{"formula": "orthorhombic ordered Mg0.4Cd0.2Zn0.4O", "sg": "Imm2", "xc": "r2SCAN+D3(BJ)-ATM", "electron effective mass m* [mₑ]": 0.28}
{"formula": "Pt3Pd4NiSi8", "sg": "Pm", "case": "+3% uniaxial strain along [100]", "xc": "LDA", "d_max from Pt to its first coordination shell [angstrom]": 2.925, "avg. transverse strain εT [%]": -0.975}
{"formula": "hexagonal AgAsCa", "sg": "P63/mmc", "case": "ε = +3% along [11-20], all other strain components zero", "xc": "r2SCAN", "mean nearest-neighbor separation [angstrom]": 2.803, "shortest bond length from As to its first coordination sphere [angstrom]": 2.604, "d_max from As to its first coordination shell [angstrom]": 2.619}
{"formula": "tetragonal Ga2S2Te", "sg": "I41md", "xc": "HSE06@PBE", "computed min. direct gap [eV]": 3.029}
{"formula": "cubic BaZrO3", "sg": "Pm-3m", "case": "-1.5% biaxial strain in the (001) plane", "xc": "LDA", "minimum optical phonon frequency ω_min at the Γ point (imaginary modes negative) [cm^-1]": 90.41, "average electronic part of the relative permittivity": 4.932, "measured": "unstrained BaZrO3 (Pm-3m): electronic permittivity = 4"}
{"formula": "monoclinic ordered AlP0.5As0.5", "sg": "Pm", "xc": "PBE", "static relative permittivity": 11.0}
{"formula": "Sc2CoGe2", "sg": "C2/m", "xc": "PBE", "cell parameter a [angstrom]": 10.04, "b lattice parameter [angstrom]": 4.028, "c-axis lattice parameter [angstrom]": 9.638, "∠(a, c) of the conventional cell [deg]": 118.2}
{"formula": "ZnMg2N2", "sg": "P-3m1", "xc": "PET-OMat-S (machine-learned potential)", "remark": "without LO-TO splitting", "highest optical phonon frequency at Γ [cm^-1]": 516}
{"formula": "rhombohedral CuW", "sg": "R-3m", "xc": "MACE-MPA-0 (machine-learned potential)", "cell volume per atom [Å^3/atom]": 14.3}
{"formula": "zinc-blende AsGa", "xc": "GFN1-xTB (tight binding)", "cell volume per atom [Å^3/atom]": 24.1, "measured": "volume = 22.59 Å³/atom (diffraction)"}
{"formula": "monoclinic MoSi6TaV", "sg": "P2", "xc": "r2SCAN", "computed bandgap energy [eV]": 0.00}
{"formula": "monoclinic Al4N6ScY", "sg": "Cm", "case": "in the YScGa4N6 lattice", "xc": "PBEsol0", "computed min. direct gap [eV]": 4.681}